First-principles data

[r2SCAN+D3(BJ)] Al2NP (P-6m2): calculated band gap = 1.0 eV
[PBE+D3(BJ)] Ga2TeSe (P-3m1), -1.2% uniaxial strain along [0001] (remark: without LO-TO splitting): highest zone-center phonon = 295 cm-1
[PET-OMat-S (machine-learned potential)] AlNi2O6Sb (R3), +2% biaxial strain in the (0001) plane: volume = 11 Å³/atom
[r2SCAN meta-GGA] Si2TaTi (Cmmm) (remark: doubtful: it includes the strain energy of another functional's geometry): formation energy = -0.4 eV/atom
[DFT (PBEsol)] BGdPd3 (Pm-3m): density of states within about 0.2 eV of the Fermi level = 0.702 states/eV per atom, spin polarisation near the Fermi level = -4.90 %, largest spin moment on one atom = 6.778 μB
[r2SCAN meta-GGA] Sn2Si3GeSb8 (Pm): density = 5.138 g/cm³, mean distance to the nearest neighbour = 2.654 Å, lattice constant a = 10.47 Å, lattice constant b = 4.035 Å, lattice constant c = 10.60 Å, β of the conventional cell = 98.88 °
[DFT (PBEsol)] Mg4O7Zn3 (R-3m), R-3m order with 43% unlike pairs: formation energy = -2.2 eV/atom
[r2SCAN meta-GGA] BaHf2O6Sr (R3m) (remark: doubtful): electron effective mass = 0.49 m_e
[GW (G₀W₀@PBE)] MoS2Se2W (P-6m2), +3% biaxial strain in the (0001) plane (remark: doubtful: the step to a band edge, which was taken from another method's bands, may not hold here): calculated band gap = 0.6 eV [measured: MoS2Se2W (alloy, P63/mmc): optical gap 1.74 eV (nanostructure, UV-Vis absorbance)]
[PBE+D3(BJ)] AlI2Pd3Y2 (I-4m2): density = 6.430 g/cm³, mean distance to the nearest neighbour = 2.826 Å, lattice constant a = 3.993 Å, lattice constant c = 25.20 Å, mean distance from the Y site to its 10 nearest neighbours = 3.068 Å
[PET-OMat-S (machine-learned potential)] C4NbZr3 (Pm-3m): shear modulus (Hill average) = 167.1 GPa, Young's modulus (Hill average) = 404.0 GPa, elastic constant C11 = 487.6 GPa, elastic constant C12 = 103.4 GPa, elastic constant C44 = 152.2 GPa, Poisson's ratio (Hill average) = 0.209
[DFT (PBEsol)] O5TiW (Amm2), +1.2% biaxial strain in the (001) plane: volume = 13 Å³/atom